rigid-ion Morse (force field) gives monoclinic ZrO2 [P21/c] a volume per atom of 11.8 Å3/atom. Experimentally, it has a volume of 11.73 Å³/atom (298 K, diffraction).

r²SCAN predicts that substitutional Al on the Be site in BeCdGeO$_4$ [I$\bar{4}$, no. 82] (1 in 5) has an a of 4.859 Å, a lattice parameter c of 7.463 Å, a doped-site bond distance d$_{avg}$, averaged over the 4 nearest neighbours of 1.755 Å and an atomic volume change ΔΩ/Ω$_0$ of 4.163 %.

HSE gives substitutional O on the N site (site 1 of 4) in In$_3$Ga$_2$AlN$_6$ [R3, no. 146] (8.33% O) a calculated largest gap near E$_F$ of 1.042 eV and a calculated HOMO-LUMO gap of 0.000 eV.

HSE gives substitutional Br on the O site in 2H-barium nickelate [P6$_3$/mmc, no. 194] (2.78% Br) an a of 5.699 Å, a lattice parameter c of 4.818 Å, a doped-site bond distance d$_{avg}$, averaged over the 2 nearest neighbours of 2.423 Å and an atomic volume change ΔΩ/Ω$_0$ of 2.643 %.

r2SCAN+D3(BJ)-ATM gives the neutral S self-interstitial in HfGaS [P4/nmm, no. 129] (48-atom cell, from the pure elements) (remark: doubtful: it includes the strain energy of another functional's geometry) a ΔE$_f$ of 1.12 eV.

HSE gives substitutional Sn on the Bi site in Cu$_2$InBi$_2$Se$_2$O$_4$ [I4/mmm, no. 139] (1 in 8) a density of states within about 0.4 eV of the Fermi energy of 0.169 states/eV per atom.

HSE predicts that substitutional Sn on the Al site in full-Heusler Co$_2$FeAl (1 in 8) (remark: doubtful: it includes the strain energy of another functional's geometry) has a substitution energy of 0.99 eV.

HSE gives F substituting for O in MoO2 [Fm-3m] (1 in 32) (remark: doubtful: it includes the strain energy of another functional's geometry) a substitution energy of 1.35 eV.

r²SCAN gives Mg$_2$Pd$_2$Ga$_3$ (001) [C2/m, no. 12] (18.6 Å film) a workfunction of 4.25 eV.

PBEsol+DMFT predicts that B substituting for C in V4C2PS [P-6m2] (1 in 8) has a max. long-lived d moment (PM state) of 0.237 μB and a largest instantaneous d-shell magnetic moment of 1.805 μB.

TPSS predicts that substitutional In on the Li site (site 1 of 3) in Li$_7$TaO$_6$ [R3, no. 146] (1 in 14) has a calculated HOMO-LUMO gap of 2.030 eV.

MACE-MPA-0 (machine-learned potential) gives MgScTi4Ni6 [I4/mmm] an ω$_{max}$(Γ) of the simulation cell of 266.2 cm⁻¹ and an E$_{mix}$ (ref. ScTi$_2$Ni$_3$ and MgTi$_2$Ni$_3$, both P4/mmm) of -7.827 meV/atom.